1. Zn2Te3O8 (C2/c): r2SCAN, on the structure from r2SCAN, of the electrons alone, at long wavelengths r2SCAN refractive index 2.015, birefringence calculated with r²SCAN 0.251
2. AlCdCuTe3 (Cm): r2SCAN, on the structure from HSEsol, of the electrons alone, at long wavelengths r2SCAN refractive index 2.885, birefringence calculated with r²SCAN 0.067
3. scheelite-type SrMoO4 (I41/a): r2SCAN, on the structure from HSE06, of the electrons alone, at long wavelengths r2SCAN refractive index 1.840, birefringence calculated with r²SCAN 0.001; vs experiment: refractive index 1.91 (at 589 nm)
4. wolframite-type WMgO4: r2SCAN, on the structure from HSE06, of the electrons alone, at long wavelengths r2SCAN refractive index 2.014, birefringence calculated with r²SCAN 0.205; vs experiment: refractive index 2.2027 (at 633 nm, greatest principal value, prism coupler)